| crystal | space group | case | theory | remark | result | measured |
|---|---|---|---|---|---|---|
| grattarolaite (Fe3PO7) | R3m | +1.2% biaxial strain in the (0001) plane | PBE | not the ground state | a 8.284 Å; lattice constant c 6.924 Å; volumetric mass density 3.759 g cm⁻³; ⟨dNN⟩ 1.768 Å; shortest bond length from P to its first coordination sphere 1.550 Å; maximum first-shell P–neighbour separation r_max 1.591 Å | unstrained Fe3PO7 (R3m): density 4.06 g/cm³ (single crystal, 298 K, X-ray diffraction); unstrained Fe3PO7 (rhombohedral, hexagonal setting, R3m): a = 8.006, c = 6.863 Å (300 K, powder X-ray diffraction) |
| hcp hafnium | - | - | PBEsol | - | a 3.157 Å; lattice constant c 4.993 Å; volumetric mass density 13.76 g cm⁻³; ⟨dNN⟩ 3.091 Å | a = 3.197, c = 5.057 Å (alpha, close-packed hexagonal), density 13.29 g/cm³ (hcp, 293 K) |